Computed values

La$_2$S$_2$Te (space group No. 71)
functional: LMBJ
calculated smallest direct gap: 2.394 eV

Ca$_4$BiTe$_2$Cl (space group No. 139)
functional: BLYP
calculated smallest direct gap: 1.190 eV

Cs$_2$LiTlCl$_6$ (space group No. 225), under biaxial strain of +1% in the (001) plane
functional: DFT (PBEsol)
calculated smallest direct gap: 1.583 eV

ordered Mg$_{0.2}$Zn$_{0.8}$S$_{0.2}$Te$_{0.8}$ (space group No. 82)
functional: revTPSS
calculated smallest direct gap: 1.621 eV

N$_2$S$_3$O$_2$ (space group No. 15), under 4 GPa pressure
functional: r2SCAN+D3(BJ)
calculated smallest direct gap: 1.331 eV

BeHgZn2S4 (space group I-42m)
functional: r2SCAN meta-GGA
calculated smallest direct gap: 2.150 eV

NaInZrF$_6$ (space group No. 149)
functional: HISS
calculated smallest direct gap: 5.968 eV
shear modulus (Hill average): 7.14 GPa
Young's modulus (Hill average): 19.19 GPa
elastic constant C11: 38.89 GPa
elastic constant C12: 23.07 GPa
elastic constant C13: 13.49 GPa

ordered Sc$_{0.625}$Al$_{0.375}$N (space group No. 47)
functional: GW (G0W0@HSE06)
calculated smallest direct gap: 1.680 eV

SnZrCl$_6$ (space group No. 148)
functional: HSEsol
calculated smallest direct gap: 3.165 eV
shear modulus (Hill average): 10.11 GPa
Young's modulus (Hill average): 24.93 GPa
elastic constant C11: 27.06 GPa
elastic constant C12: 4.47 GPa
elastic constant C13: 12.26 GPa

HgZn$_5$S$_6$ (space group No. 21)
functional: optPBE-vdW
calculated smallest direct gap: 1.351 eV

Ca$_4$Cl$_3$FAt$_4$ (space group No. 121)
functional: DD-RSH-CAM
calculated smallest direct gap: 4.792 eV

GaAl2P3 (space group Imm2), at 4 GPa
functional: HSE06 hybrid DFT
calculated smallest direct gap: 2.564 eV

ZnS (space group P3m1), +2% biaxial strain in the (10-10) plane
functional: HSE06 hybrid DFT
calculated smallest direct gap: 3.066 eV
energy relative to the unstrained cell: 6.599 meV/atom
mean in-plane stress, positive in tension: 2.606 GPa
observed: unstrained ZnS (zinc blende, F-43m): band gap = 3.7 eV

CaHgI2 (space group R-3m)
functional: r2SCAN0
calculated smallest direct gap: 5.132 eV

K$_2$PoI$_6$ (space group No. 87)
functional: HSE06 hybrid DFT
calculated smallest direct gap: 2.643 eV

ordered Mg$_{0.5}$Zn$_{0.5}$O (space group No. 122)
functional: r2SCAN0+SOC
calculated smallest direct gap: 4.816 eV
observed: Mg0.5Zn0.5O (alloy, P63mc): band gap = 4.5 eV (film)

ordered Ga$_{0.5}$Al$_{0.5}$P$_{0.75}$Sb$_{0.25}$ (space group No. 160)
functional: r2SCANh
calculated smallest direct gap: 0.965 eV

Bi$_4$Se$_3$O$_4$ (space group No. 38)
functional: DFT (PBEsol)
calculated smallest direct gap: 0.915 eV

CsAgO2 (space group C2/c)
functional: r2SCAN meta-GGA
calculated smallest direct gap: 1.764 eV

ordered Sc$_{0.5}$In$_{0.25}$Ga$_{0.25}$N (space group No. 38)
functional: HSE06 hybrid DFT
calculated smallest direct gap: 3.119 eV

SrCu$_2$Te$_2$ (space group No. 139), [100] axis strained uniaxially by -2.4%
functional: HSE12s+SOC
calculated smallest direct gap: 1.067 eV
energy relative to the unstrained cell: 4.064 meV/atom
uniaxial stress, positive in tension: -2.190 GPa

CdAl$_4$P$_4$Te (space group No. 160)
functional: optB86b-vdW
calculated smallest direct gap: 0.855 eV

B-V2O5 (space group C2/c), +4.5% biaxial strain in the (010) plane, other dimensions held
functional: HSE06 hybrid DFT
calculated smallest direct gap: 2.865 eV
observed: unstrained V2O5 (Pmmn): smallest direct gap = 2.3 eV (powder, diffuse reflectance)

In$_3$Al$_2$SbS$_6$ (space group No. 12)
functional: HSE06 hybrid DFT
remark: doubtful: the gap is so narrow that the bands may be crossed or inverted
calculated smallest direct gap: 0.359 eV

ferroelectric LiNbO$_3$, ε$_{biax}$ = +1% in the (11$\bar{2}$0) plane, all other strains zero
functional: evGW@r2SCAN
calculated smallest direct gap: 5.989 eV
observed: unstrained LiNbO3 (R3c): smallest direct gap = 4.3 eV (single crystal, 298 K, direct transition)

ordered Mg$_{0.5}$Zn$_{0.5}$S (space group No. 122), [110] axis strained uniaxially by +1%
functional: mBJ
calculated smallest direct gap: 4.269 eV

Mg$_3$SnTe$_4$ (space group No. 121)
functional: B1WC
calculated smallest direct gap: 2.240 eV

SnBaF6 (space group No. 225), +0.8% biaxial strain in the (001) plane
functional: DD-r2SCANH+SOC
calculated smallest direct gap: 12.84 eV

SrPb$_2$O$_2$I$_2$ (space group No. 12), under biaxial strain of +3% in the (001) plane
functional: rVV10
calculated smallest direct gap: 2.309 eV

InGaAlN$_3$ (space group No. 8), under biaxial strain of +1.6% in the (010) plane
functional: TM
calculated smallest direct gap: 1.040 eV

TeO$_3$ (space group No. 167), +3% axial strain along [0001] at fixed cross-section
functional: r2SCAN meta-GGA
calculated smallest direct gap: 1.603 eV

ordered chalcopyrite ZnSnP$_2$
functional: TASK
calculated smallest direct gap: 1.878 eV
observed: band gap = 1.45 eV (chalcopyrite)